{"formula": "wurtzite CdTe", "measured": "CdTe (F-43m): highest zone-centre phonon 141 cm⁻¹ (Raman scattering)", "xc": "DFT (PBEsol)", "remark": "without LO-TO splitting", "top zone-centre optical mode [cm^-1]": 145}
{"formula": "calcium magnesium germanide CaMgGe", "sg": "F-43m, no. 216", "xc": "PBE+D3", "remark": "without LO-TO splitting", "top zone-centre optical mode [cm^-1]": 234}
{"formula": "GeSi3", "sg": "P-4m2, no. 115", "case": "(100) biaxial strain, ε_∥ = +3.6%, ε_⊥ = 0", "measured": "Si0.75Ge0.25 (diamond-type random alloy, Fd-3m): highest zone-centre phonon 502 cm⁻¹ (film, 300 K, Raman scattering)", "xc": "DFT (PBEsol)", "remark": "without LO-TO splitting", "top zone-centre optical mode [cm^-1]": 458}
{"formula": "strontium zirconium titanium oxide Sr2ZrTiO6", "sg": "Amm2, no. 38", "case": "input structure: Amm2 (No. 38)", "xc": "DFT (PBE)", "remark": "without LO-TO splitting", "top zone-centre optical mode [cm^-1]": 738}
{"formula": "brookite TiO2", "sg": "Pbca, no. 61", "measured": "TiO2 (rutile, P42/mnm): highest zone-centre phonon 826 cm⁻¹ (Raman)", "xc": "rigid-ion Morse (force field)", "remark": "without LO-TO splitting", "top zone-centre optical mode [cm^-1]": 863}
{"formula": "zirconium titanium oxide ZrTiO4", "sg": "Cmmm, no. 65", "case": "+3% shear, axes [100] and [010]", "measured": "unstrained ZrTiO4 (alloy, Pbcn): highest zone-centre phonon 799 cm⁻¹ (Raman spectroscopy)", "xc": "PET-OMAD-S (machine-learned potential)", "remark": "without LO-TO splitting", "top zone-centre optical mode [cm^-1]": 771}
{"formula": "SnSi2GeO8", "sg": "C2, no. 5", "case": "uniaxial strain ∥ [010]: +1.2%", "xc": "DFT (PBEsol)", "remark": "without LO-TO splitting", "top zone-centre optical mode [cm^-1]": 1070}
{"formula": "Zr2CoAg", "sg": "Amm2", "xc": "PET-OMat-S (machine-learned potential)", "remark": "without LO-TO splitting", "top zone-centre optical mode [cm^-1]": 197}
{"formula": "B2 RuHf", "sg": "Pm-3m, no. 221", "xc": "revPBE", "remark": "without LO-TO splitting", "top zone-centre optical mode [cm^-1]": 160}
{"formula": "PbBi2RuO6", "sg": "Pmm2", "xc": "SevenNet-0 (machine-learned potential)", "remark": "doubtful: it relaxed to a cell whose proportions differ from the given one's by over 8%; without LO-TO splitting", "top zone-centre optical mode [cm^-1]": 696}
{"formula": "wurtzite MgO", "sg": "P63mc, no. 186", "measured": "MgO (rocksalt, Fm-3m): highest zone-centre phonon 396 cm⁻¹ (single crystal, 300 K, infrared spectroscopic ellipsometry)", "xc": "DFT (PBEsol)", "remark": "without LO-TO splitting", "top zone-centre optical mode [cm^-1]": 526}
{"formula": "zirconium tantalum niobium nitride ZrTaNb4N6", "sg": "C2/m, no. 12", "xc": "PET-OMat-S (machine-learned potential)", "remark": "without LO-TO splitting", "top zone-centre optical mode [cm^-1]": 587}